1. CaSnS2 [P4/mmm], -3% biaxial strain in the (001) plane: B3LYP (remark: doubtful) computed electronic band gap 0.88 eV
2. Ge2NiH6 [P-3m1]: HSEsol computed electronic band gap 0.00 eV
3. Ti2NbIn [P4/mmm]: optB88-vdW computed electronic band gap 0.00 eV
4. LaRu2Cu2C [P4/mmm]: hybrid DFT (HSE06) computed electronic band gap 0.00 eV
5. Al2Se2Te [I4_1md], 4 GPa: hybrid DFT (HSE06) computed electronic band gap 3.09 eV
6. Ba2BiTaO6 [C2/m], +3% biaxial strain in the (100) plane: DD-RSH-CAM computed electronic band gap 4.18 eV [observed: Ba2BiTaO6 (R-3): band gap = 3.2 eV (film, 40 nm, optical absorption)]
7. Sc2PbTiO6 [R3]: LDA+U computed electronic band gap 2.65 eV
8. CaMnF6 [R-3m]: GW (G0W0@HSE06) computed electronic band gap 7.67 eV
9. Cu2GaBSe4 [I-4]: GW (G0W0@r2SCAN) computed electronic band gap 1.75 eV
10. MnRh2Ga [Fm-3m], uniaxially strained by -1.5% along [001]: hybrid DFT (HSE06) computed electronic band gap 0.00 eV
11. Zr2GaN [R3m]: hybrid DFT (HSE06) computed electronic band gap 0.00 eV
12. CsScTe2 [R3m]: DFT (r2SCAN) computed electronic band gap 1.25 eV
13. Pb3Sc4O9 [R-3]: evGW@r2SCAN computed electronic band gap 3.23 eV
14. rock-salt CdO, +2.4% biaxial strain parallel to (001): HISS (remark: doubtful) computed electronic band gap 1.70 eV [observed: unstrained CdO (Fm-3m): optical gap = 2.5 eV (direct)]
15. beta-Bi2O3: M06-SX computed electronic band gap 3.07 eV [observed: band gap = 2.58 eV (β, indirect)]
16. SrZn2In [F-43m]: hybrid DFT (HSE06) computed electronic band gap 0.00 eV
17. ScInN2 [C2/m]: TASK computed electronic band gap 2.30 eV
18. Hf2SnS4Se2 [P-3m1]: vdW-DF computed electronic band gap 0.51 eV
19. ZnGa2SiAs4 [I-42m], (100) in-plane biaxial strain of +2%, no out-of-plane cell relaxation: r2SCAN+D4 computed electronic band gap 0.89 eV
20. TaTe4 [P4/mcc], sheared by +2.25% between the [110] and [001] axes: hybrid DFT (HSE06) computed electronic band gap 0.00 eV [observed: unstrained TaTe4 (P4/mcc): band gap = 0 eV (metallic, no gap)]
21. Nb6RhAu [Pm-3]: DFT (r2SCAN) computed electronic band gap 0.00 eV
22. LaIBr2 [Cmc2_1]: DD-RSH-CAM computed electronic band gap 4.41 eV
23. Be2C3 [Pnnm]: DSH computed electronic band gap 2.09 eV
24. Cu2MgSiS4 [I-42m], cell parameters taken from Cu2CdSiS4: DFT (LDA) computed electronic band gap 1.63 eV [observed: unstrained Cu2MgSiS4 (orthorhombic, Pmn21): band gap = 3.2 eV]